Computed values

formula, symmetry, case, functional, result, expt.
L12 PdCu3, Pm-3m, -, r2SCAN0, volume per atom 12.5 Å3/atom, volume 12.56 Å³/atom (diffraction)
Rh2S3, Pbcn, -, LAK, lattice parameter a 8.678 Å; unit cell dimension b 6.103 Å; c 6.282 Å, "a = 8.462, b = 5.985, c = 6.138 Å (diffraction, on the paper's own axes)"
hP12-WB2, -, -, r2SCAN+D3, C33 731 GPa; C44 250 GPa; C66 243 GPa, -
Au2LaGe2, "I4/mmm, No. 139", -, r2SCAN+D3, E_f -0.65 eV per atom, -
fergusonite NbLaO4, "C2/c, No. 15", -, r2SCANh, static dielectric constant ε0 23.4, static permittivity 19.3 (microwave dielectric ceramic)
rock salt RbI, -, geometry optimized at the r²SCAN+rVV10 level, DD-RSH-CAM with spin-orbit coupling, computed min. direct gap 6.38 eV, band gap 6.1 eV (rocksalt)
spinel Rh2CuS4, -, -, HSEsol, volume per atom 16.3 Å3/atom, volume 16.76 Å³/atom (diffraction)
delafossite AlCuO2, "R-3m, No. 166", -, PBE0, lattice parameter a 2.855 Å; c 16.928 Å, "a = 2.857, c = 16.939 Å (delafossite)"
α-LaC2, -, -, HSE06+D3, E_f -0.22 eV per atom, formation enthalpy -17 kcal/mol (298 K)
Cr5B3, "I4/mcm, No. 140", -, MS2, site-resolved spin magnetic moment of Cr 0.00 μB, -
ZnTe, -, -, OFR2, lattice parameter a 6.058 Å, a = 6.104 Å (sphalerite)
orthorhombic W3Al2O12, -, -, revTPSS, lattice parameter a 12.766 Å; unit cell dimension b 9.134 Å; c 9.227 Å, -
Nb3KO8, "Cmcm, No. 63", -, r2SCAN+rVV10, energy of cohesion 6.55 eV per atom, -
CsCl-type AlPd, -, -, optB86b-vdW, volume per atom 14.3 Å3/atom, -
InKS2, "C2/c, No. 15", -, PBEsol, volume per atom 27.8 Å3/atom, volume 27.91 Å³/atom (diffraction)
skutterudite Ru4LaSb12, -, -, vdW-DF-cx, volume per atom 23.6 Å3/atom, -